With EAM (force field), we obtain for tetragonal Fe<sub>9</sub>Pt<sub>2</sub>Ni (space group P4/mmm) (remark: doubtful: it relaxed to a cell whose proportions differ from the given one's by over 8%) a shear modulus (Hill average) of 83.79 GPa, a Young's modulus (Hill average) of 221.5 GPa, an elastic constant C11 of 357.8 GPa, an elastic constant C12 of 99.11 GPa, an elastic constant C13 of 175.6 GPa and an elastic constant C33 of 252.7 GPa. With PBE, we obtain for tetragonal Zr<sub>3</sub>Si<sub>5</sub>C<sub>8</sub> (space group P-4) (+0.5% equibiaxial strain in (100)) an electron effective mass of 0.46 m_e. In experiments on unstrained SiC (3C, F-43m), the smallest direct gap is 6.0 eV (298 K). With GFN1-xTB (tight binding), we obtain for 8H-silicon carbide (uniaxial strain ∥ [1-100]: -1.6%) a calculated smallest direct gap of 2.835 eV. Calculations on monoclinic Al<sub>4</sub>PAs<sub>3</sub> (space group Cm) with r2SCAN yield a mean distance from the Al site to its 4 nearest neighbours of 2.436 Å. Calculations on L10 PdFe (alternating spin-up and spin-down (100) planes) with PBEsol yield a volume of 13.1 Å³/atom. With PBEsol, we obtain for tetragonal TaVSe<sub>5</sub> (space group I4mm) a volume of 36.2 Å³/atom. Calculations on monoclinic SnSiGe<sub>2</sub> (space group Pm) with PBEsol yield a shortest distance from Sn to its first shell of neighbours of 2.598 Å and a longest distance from Sn to its first shell of neighbours of 2.657 Å. Calculations on WMoS2Te2 (space group P-6m2) with r²SCAN+rVV10 yield a formation energy of -0.56 eV/atom. With PBEsol, we obtain for a sheet of CuSe a lowest optical phonon at the zone centre (negative if imaginary) of 118.7 cm⁻¹. Calculations on KInF4 (space group I-4m2) with PET-MAD-S 1.6 (machine-learned potential) yield a volume of 16.6 Å³/atom. With MACE-MPA-0 (machine-learned potential), we obtain for HfCoNiSi2 (space group P4/nmm) a volume of 13.6 Å³/atom. In the lab, InGaO3 (P63/mmc) shows a = 3.31, c = 12.039 Å (database record of J. Inorg. Nucl. Chem. 30). Calculations on hexagonal InGaO3 (space group P63/mmc) with PBEsol yield a density of 6.671 g/cm³, a mean distance to the nearest neighbour of 1.992 Å, a lattice constant a of 3.329 Å, a lattice constant c of 12.06 Å and a mean distance from the Ga site to its 5 nearest neighbours of 1.938 Å. Calculations on MoNb5N6 (space group Cmmm) with BLYP yield a density of states within about 0.4 eV of the Fermi level of 0.528 states/eV per atom. With PBEsol, we obtain for Mg3ZnO4 (space group C2/m) a shear modulus (Hill average) of 108.0 GPa and a Young's modulus (Hill average) of 266.5 GPa. With PBE, we obtain for monoclinic TiGe<sub>2</sub>O<sub>6</sub> (space group C2) (-1% equibiaxial strain in (010)) an electron effective mass of 1.45 m_e. With WC, we obtain for cubic Cs<sub>2</sub>FBr (space group Fm-3m) a volume of 31.6 Å³/atom.